Computed values

Q: What does GGA-PBE give for bcc Ti?
A: The mean atomic volume is 17.3 Å³ per atom.
When it is measured, the volume is 17.68 Å³/atom (298 K, diffraction).

Q: What does GGA-PBEsol give for RuCo6Ni (Pm) (-2.25% uniaxial strain along [001])?
A: The mean atomic volume is 10.7 Å³ per atom.